β-CuGaO$_2$, neutral missing Ga atom, 32-atom cell | GGA-PBE | calculated energy separation between the highest filled and lowest empty states: 0.000 eV
CsCl-type CsH [Pm-3m], (110) surface, 10.9 Å film | GGA-PBEsol | calculated direct band gap: 2.622 eV [measured: CsH (Fm-3m): band gap 4.4 eV (at zero pressure)]
TaMoN$_2$ [No. 164], neutral native N interstitial, 36-atom cell, from the pure elements | SevenNet-0 (machine-learned potential) | formation energy: 1.22 eV
Ba$_3$Ca [No. 194], neutral C at an interstitial site, 24-atom cell, Ca-rich | GGA-PBE | formation energy: 1.24 eV
ZrSiS [P4/nmm], neutral B interstitial, 24-atom cell, from the pure elements | GGA-PBEsol (remark: doubtful: it includes the strain energy of another functional's geometry) | formation energy: 3.29 eV
NbO2, neutral O vacancy in a sheet, under +1% of biaxial strain in its plane, 36-atom cell | GGA-PBEsol (remark: doubtful) | D(E) averaged from about 0.4 eV below to about 0.4 eV above E$_F$: 0.363 states/eV per atom
Zn5S2Se2Te [I-4m2] | GGA-PBE | effective mass of electrons: 0.11 m_e
MgGeO$_3$ [No. 12] | GGA-PBEsol | bulk elastic modulus: 145 GPa [measured: MgGeO3 (ilmenite, R-3): bulk modulus 195 GPa (diamond-anvil powder XRD)]
Bi$_2$Sb$_4$Se$_9$, free-standing 2D crystal | rSCAN | electron affinity: 5.03 eV
low cristobalite (SiO$_2$), (001)-oriented surface, 5.3 Å film | HSE06 | electron affinity: 4.16 eV [measured: SiO2 (amorphous): electron affinity 0.9 eV (300 K, approximate)]
GaTe [No. 160], free-standing 2D crystal, 2 layers | r2SCAN+rVV10 | calculated direct band gap: 1.678 eV [measured: GaTe (P63/mmc): smallest direct gap 1.45 eV (film, optical transmission)]
PdS$_2$ [No. 61], Au on the Pd site, 25% Au | revPBE | D(E) averaged from about 0.4 eV below to about 0.4 eV above E$_F$: 0.382 states/eV per atom